Computed values

1. orthorhombic BiSeI in No. 62, (010) face, 8.5 Å thick film: HSE06@PBE calculated E_gap 2.74 eV [lab value: BiSeI (Pnma): optical gap 1.29 eV (roughly, at an unstated temperature, by diffuse reflectance, on a single crystal)]
2. Cu4O3 in I41/amd, neutral Cu vacancy (2-fold site), 28-atom cell: GGA-PBEsol electronic DOS in a window of about ±0.4 eV centered on the Fermi energy 0.534 states/eV per atom, largest atomic spin magnetic moment 0.027 Bohr magnetons
3. CaFCl, neutral F vacancy (site 1 of 3) in a sheet, 36-atom cell, from the pure elements: GGA-PBE defect formation enthalpy ΔHf 6.24 eV
4. monoclinic TiGeSi in No. 15, (010) face, 8.3 Å thick film: LDA average nearest-neighbor distance 2.520 Å, film thickness (nucleus to nucleus) 7.283 Å, minimum interatomic distance 2.502 Å